formula	symmetry	system	method	remark	result	measured
orthorhombic AlB2N3	Amm2, no. 38	at 2 GPa	rev-vdW-DF2	-	unit-cell parameter a 6.052 angstrom; b lattice parameter 2.669 angstrom; cell parameter along the c axis 14.37 angstrom; density ρ 2.594 g/cm3; mean nearest-neighbour (NN) spacing 1.493 angstrom; shortest center-to-vertex distance in the Al coordination polyhedron 1.724 angstrom	-
CdI2	R-3m	-	PBE+D3(BJ)	-	static dielectric constant κ 10.3	CdI2 (phase not stated): static permittivity = 12.9 (in the basal plane, infrared reflectivity)
CuAgIn5Sn	P4mm	at 1 GPa	SevenNet-0 (machine-learned potential)	-	volume per atom 23.2 A^3/atom	-
ZrVSe2Te2	-	two-dimensional structure	PW91	-	electronic density of states near the Fermi level (within about 0.2 eV) 0.561 states/eV per atom; electron spin polarization in an energy window around EF 56.95 %; maximum local spin moment 1.269 Bohr magnetons	-
cubic YCd3	Fm-3m, no. 225	-	PBEsol	-	unit-cell parameter a 7.047 angstrom; density ρ 8.088 g/cm3; mean nearest-neighbour (NN) spacing 3.052 angstrom	a = 7.412 Å (diffraction)
zincite (ZnO)	-	-	CHGNet 0.3.0 (machine-learned potential)	-	volume per atom 12.4 A^3/atom	volume = 11.90 Å³/atom (298 K, diffraction)
SnSe2	-	sheet, -1.2% biaxial strain in its plane	revPBE	without LO-TO splitting	highest phonon wavenumber at q = 0 (without LO–TO splitting) 251 cm⁻¹	-
Cu3Au-type TiZn3	-	-	r2SCAN	-	volume per atom 14.6 A^3/atom	volume = 15.20 Å³/atom (diffraction)
trigonal PbSi5Ge6	P3m1, no. 156	+3% uniaxial strain along [0001]	r2SCAN	-	electronic density of states near the Fermi level (within about 0.4 eV) 0.132 states/eV per atom; energy relative to the unstrained structure 9.112 meV/atom; σ_uniaxial (tensile > 0) 4.314 GPa	-
cubic Mn3Ni	Pm-3m, no. 221	-	PBEsol	doubtful	E_form -0.01 eV/atom	-
BiAs3Se2Te4	-	two-dimensional structure, on the lattice of BiSb3Se2Te4	LDA	doubtful	ionization potential (IP) 5.55 eV	-
GeSSe	-	sheet, on the lattice of SnSSe	HSE03	doubtful	EA 6.08 eV	-